DFT results

| Formula | Symmetry | experiment | Functional | Bulk elastic modulus [GPa] |
|---|---|---|---|---|
| ZnTl2SiTe4 | I-42m | - | r²SCAN | 25 |
| SnIn5Sb3Te | P1 | - | r2SCAN+rVV10 | 43 |
| V2PbO6 | C2/m | V2PbO6 (Pnma): bulk modulus 86.1 GPa (synchrotron powder X-ray diffraction under pressure in neon) | r2SCAN+U | 30 |
| WTa4Si3 | I4/mcm | - | r²SCAN | 242 |
| PbRh3Ge2 | P6/mmm | - | r²SCAN | 159 |
| GeIrS | P2_1/c | - | r2SCAN+rVV10 | 172 |
| Fe2ThSi2 | I4/mmm | - | GGA-PBEsol | 168 |
| Sc7O8 | Fm-3m | - | r²SCAN | 170 |
| Cu6GeAs | Fm-3m | - | LDA | 161 |
| Cu9Zn7Ga2 | P-31m | - | r²SCAN | 135 |
| AlInRh4Sc2 | P4/mmm | - | GGA-PBEsol | 175 |
| RuGaAl | Fdd2 | - | r²SCAN | 184 |
| AlTb2 | Pnma | - | r²SCAN | 56 |
| CaSO4 | I4_1/amd | CaSO4 (orthorhombic, Cmcm): bulk modulus 52.2 GPa (single crystal, 298 K, Reuss value from single-crystal elastic constants) | r²SCAN | 81 |
| Pd5BH4 | R-3m | - | r²SCAN | 157 |
| AlYTe2Cl2 | P2/c | - | r²SCAN | 11 |
| CdK2SiSe4 | Pca2_1 | - | r2SCAN+rVV10 | 25 |
| CaRhSn2 | Cmcm | - | r²SCAN | 75 |
| Nb9Ta6Ba2O32 | R-3 | - | r²SCAN | 143 |
| Al6Ga3Co2Sr | P6/mmm | - | r²SCAN | 92 |
| CrGaMgO4 | P4_122 | - | r2SCAN+U | 199 |
| Cu3Zn2Ga | P2/c | - | r²SCAN | 131 |
| Cu2YO4 | I4_1/a | - | r2SCAN+U | 174 |
| BeRbPO4 | Pna2_1 | - | r²SCAN | 65 |
| BiY2Te | R-3m | - | r²SCAN | 61 |
| α-PbO2-type GeO2 | Pbcn | bulk modulus 256 GPa (powder, diamond-anvil X-ray diffraction) | GGA-PBEsol | 240 |
| Sr2Ba2AsPH2 | P2_1/m | - | r2SCAN+rVV10 | 36 |
| Ti3Po2O10 | Pbcn | - | r²SCAN | 152 |
| Sc4Tb3CaTe8 | R-3m | - | r²SCAN | 63 |
| KCsSb | R-3m | - | r²SCAN | 14 |
| TaZrONS2 | P2_1 | - | r²SCAN | 158 |
| BiMg2BaSb | Pnma | - | r²SCAN | 37 |